Sr2CdTeS6 in I4/m, #87; PET-OMat-S (machine-learned potential) (remark: without LO-TO splitting); highest-frequency Γ mode without LO–TO splitting 240 cm^-1
NaCrSe2 in R-3m, #166; PET-OMat-S (machine-learned potential) (remark: without LO-TO splitting); highest-frequency Γ mode without LO–TO splitting 255 cm^-1
ScInGa2N4 in Pm, #6; PBE (remark: without LO-TO splitting); highest-frequency Γ mode without LO–TO splitting 628 cm^-1
LaAlTe3 in P3m1, #156; r2SCAN+D3(BJ) (remark: without LO-TO splitting); highest-frequency Γ mode without LO–TO splitting 360 cm^-1
CoCu in P-6m2; PET-OMat-S (machine-learned potential) (remark: without LO-TO splitting); highest-frequency Γ mode without LO–TO splitting 262 cm^-1
CdCl2, two-dimensional (2D) nanosheet, +2% uniaxial strain in its plane, at right angles to a shortest lattice vector; LDA (remark: without LO-TO splitting); highest-frequency Γ mode without LO–TO splitting 238 cm^-1
In2AlAs3 in I-4m2, -3.6% biaxial strain in the (110) plane; PET-OMat-S (machine-learned potential) (remark: without LO-TO splitting); highest-frequency Γ mode without LO–TO splitting 337 cm^-1
Ge3C in P-3m1; PET-MAD-S 1.6 (machine-learned potential) (remark: without LO-TO splitting); highest-frequency Γ mode without LO–TO splitting 711 cm^-1
InP2N3 in Cm; PET-OMAD-S (machine-learned potential) (remark: without LO-TO splitting); highest-frequency Γ mode without LO–TO splitting 979 cm^-1
zinc blende GaAs, -3% biaxial strain in the (001) plane, other dimensions held; MACE-MPA-0 (machine-learned potential) (remark: without LO-TO splitting); highest-frequency Γ mode without LO–TO splitting 269 cm^-1; vs lab value: unstrained GaAs (F-43m): highest zone-centre phonon 269 cm⁻¹ (far-infrared ellipsometry)
ZrAgZnC2 in I-4m2, at 6 GPa; LDA (remark: without LO-TO splitting); highest-frequency Γ mode without LO–TO splitting 716 cm^-1
FeC2N2Te2 in C2/m, #12; LDA (remark: without LO-TO splitting); highest-frequency Γ mode without LO–TO splitting 2084 cm^-1
HfPdSi2 in Pmma; SevenNet-l3i5 (machine-learned potential) (remark: without LO-TO splitting); highest-frequency Γ mode without LO–TO splitting 354 cm^-1
cubic CdS in F-43m, #216; PBEsol (remark: without LO-TO splitting); highest-frequency Γ mode without LO–TO splitting 232 cm^-1; vs lab value: CdS (F-43m): highest zone-centre phonon 246 cm⁻¹ (film, 4.1 nm, 100 K, in situ resonant Raman)
beta-Bi2Pd; LDA (remark: without LO-TO splitting); highest-frequency Γ mode without LO–TO splitting 114 cm^-1
Sr2HfSnO6 in I4/m, #87; PBE (remark: without LO-TO splitting); highest-frequency Γ mode without LO–TO splitting 766 cm^-1